* ZrSiTe (#129): r2SCAN+D4 volume 22.6 Å³/atom [measured: volume = 21.58 Å³/atom (diffraction)]
* H3OCl (#160): r2SCAN+rVV10 volume 10.8 Å³/atom
* Hg4ZrCl5 (Cmmm): r2SCAN+D4, from the optical spectrum plasma energy of the free electrons 3.80 eV
* Cd3PCl3 (#164): r2SCAN+rVV10 formation energy -0.97 eV/atom
* H4F5Cl (#8), element: Cl, hole: whole: r2SCAN, with a whole hole first inflection of the Cl K edge with a whole hole 2821.6 eV, first peak of the Cl K edge with a whole hole 2822.0 eV, cross-section at the first peak of the Cl K edge with a whole hole 0.477 Mb, tallest peak of the Cl K edge with a whole hole 2822.0 eV
* CuGeSe2Br (#31): r2SCAN+D4 magnetic moment 0.00 μB/atom
* delta-Sb2Te: r2SCAN magnetic moment 0.00 μB/atom
* AuBaSi (#187): PBEsol density 7.64 g/cm³, states at Fermi level 0.71 per eV per atom
* BaSb2O6 (P-31m): r2SCAN density-of-states mass of the electrons 0.45 mₑ, electron mass in the lightest direction 0.40 mₑ, electron mass in the heaviest direction 0.61 mₑ, electrons' distance to the next band at their edge 2.82 eV, density-of-states mass of the holes 15.56 mₑ, hole mass in the lightest direction 3.22 mₑ
* Be3Cu2Zr (#191): r2SCAN phonon-limited resistivity at 300 K along the best direction in r2SCAN 9.80 μΩ cm, ratio of the highest to the lowest resistivity by direction in r2SCAN 2.45, phonon-limited resistivity at 77 K by Ziman's formula in r2SCAN 1.82 μΩ cm, rise of the phonon-limited resistivity with temperature at 300 K 0.413 % per K, Drude lifetime of the electrons at 300 K in r2SCAN 12.8 fs, plasma energy in r2SCAN 4.86 eV
* SnO5Se (#15): r2SCAN+rVV10 quadrupole splitting of ¹¹⁹Sn 2.56 mm/s
* BiSbTe (#156): r2SCAN+rVV10 width of the hyperbolic range of photon energy 0.00 eV, chroma C* 4, lightness L* 88, redness a* -1, yellowness b* -4, share of sunlight that a flat surface absorbs 35 %
* LiIrAl2 (Fm-3m): PBEsol resistivity at 300 K 9.6 μΩ cm
* V2Ta2SrO11 (#8): HSE06 calculated band gap 4.22 eV
* Be2CuPt (#139): isotropic Eliashberg theory in r2SCAN superconducting temperature by isotropic Eliashberg theory 1.7 K
* Zn5CdSr3O9 (#9): PBEsol formation energy -1.85 eV/atom
* Be12Ru (#139): PBE volume 8.2 Å³/atom
* ScHf2ZrN4 (P4/mmm): phonons alone in PBEsol, at 300 K mean free path of electrons at 300 K 8.2 nm
* pyrochlore Ti2Y2O7: an optimally tuned hybrid with spin-orbit coupling calculated band gap 4.84 eV
* PdZnAs (F-43m): r2SCAN, from the optical spectrum plasma energy of the free electrons 6.44 eV
* Th2Hg (I4/mcm): r2SCAN magnetic moment 0.00 μB/atom
* AlIBr4 (#15): rev-vdW-DF2 volume 32.6 Å³/atom
* AlB2P3O12 (Cc): r2SCAN+rVV10 calculated band gap 7.02 eV
* Tc2Y3Ge3 (#63): PBEsol magnetic moment 0.00 μB/atom